Calculated properties

compound, space group, expt., theory, cell volume per atom [Å³/atom]
YGaAl2N4, C2/m, -, PET-OMat-S (machine-learned potential), 10.4
LiAl3, I4/mmm, -, PBE, 16.4
Mg2BiSbN4, I-4m2, -, MACE-MPA-0 (machine-learned potential), 13.0
zinc-blende Si0.5Ge0.5, F-43m, -, PBE, 21.9
CoBr2Cl, Cmcm, -, rev-vdW-DF2, 23.9
Mg3SeTe2, P6_3mc, -, MACE-MPA-0 (machine-learned potential), 32.0
Y2ScGaAlN5, Cm, -, PBEsol, 11.7
Zn2Ni2TiSiO8, Imm2, -, CHGNet 0.3.0 (machine-learned potential), 10.4
CdBiS2Cl, Pnma, "volume 23.76 Å³/atom (293 K, diffraction)", PBEsol, 23.2
orthorhombic perovskite SrZrO3, Pnma, volume 13.79 Å³/atom (diffraction), PBEsol, 13.7
luzonite-type In0.25Ga0.75P, -, -, PET-MAD-S 1.6+D3(BJ) (machine-learned potential), 21.2
ordered SnSe0.75S1.25, Cm, -, PBE+D3, 24.7
HfMoC, P3m1, -, PBE, 14.2
B2AsSb, P3m1, -, PBE, 16.1
β-NaFeO2-type ZnGeN2, -, volume 11.40 Å³/atom (diffraction), LDA, 11.0
AgPt3Au2, C2, -, EAM (force field), 15.6
Hf3Nb5C2N6, Amm2, -, PET-MAD-S 1.6 (machine-learned potential), 11.3
beta-PbO, -, volume 19.22 Å³/atom (diffraction), rev-vdW-DF2, 21.0
Sn3GeSi2, Imm2, -, PET-OMAD-S (machine-learned potential), 27.3
TiSe, Pnma, volume 17.56 Å³/atom (diffraction), PET-OMAD-S (machine-learned potential), 16.8
Bi2S3, R-3m, Bi2S3 (Pnma): volume 25.36 Å³/atom (diffraction), PBE+D3(BJ), 25.4
Ag2CO3, P6_3/mmc, Ag2CO3 (P21/m): volume 12.57 Å³/atom (diffraction), MACE-MPA-0+D3(BJ) (machine-learned potential), 14.1
TlGaTe2, I4/mcm, volume 30.48 Å³/atom (diffraction), BLYP, 36.0
Ge, P6_3/mmc, Ge (Fd-3m): volume 22.63 Å³/atom (diffraction), PBEsol, 18.5